DFT results

PET-OMAD-S (machine-learned potential) predicts that double perovskite cesium silver antimony chloride in #225 (uniaxial strain ∥ [001]: -3%) has a cell volume per atom of 29.3 A^3/atom. Experiment gives unstrained Cs2AgSbCl6 (Fm-3m) a volume of 30.32 Å³/atom (213 K, diffraction).
PBE+U gives RbCdVF6 in Imma a magnetic moment per atom of 0.00 μ_B/atom.
DFT (PBE) predicts that Y5Mn4Rh11B4 (yttrium manganese rhodium boride) in #123 has a calculated k-mesh bandgap (can be wider than the actual bandgap, values under 0.1 eV given as 0) of 0.00 eV.
DFT (PBE) predicts that LaZnSbS in #129 has a lowest zone-center optical phonon frequency (negative if imaginary) of 43.97 cm⁻¹.
DFT (PBE) gives LaGeAlTiO6 in #216 (remark: doubtful) a reciprocal of the direction-averaged inverse hole effective mass of 1.251 m0.
rigid-ion Morse (force field) predicts that ordered Ba0.8Ca0.2O in #139 (under biaxial strain of +0.8% in the (100) plane) has a strain energy E_s of 0.858 meV atom⁻¹ and a direction-averaged in-plane stress σ_ip (positive for tension) of 0.872 GPa.
DFT (PBE) predicts that Pb2FeBiO6 in Fm-3m (at 4 GPa) has a cell volume per atom of 13.9 A^3/atom.
r2SCAN meta-GGA predicts that CdHgBe2S4 in P3m1 has an elastic constant C13 of 46.77 GPa, an elastic constant C33 of 182.0 GPa, an elastic constant C44 of 25.15 GPa, a VRH Poisson's ratio of 0.319, an aggregate compressional wave velocity V_P of 4.702 km s⁻¹ and a transverse sound velocity v_t of the polycrystalline aggregate of 2.424 km s⁻¹.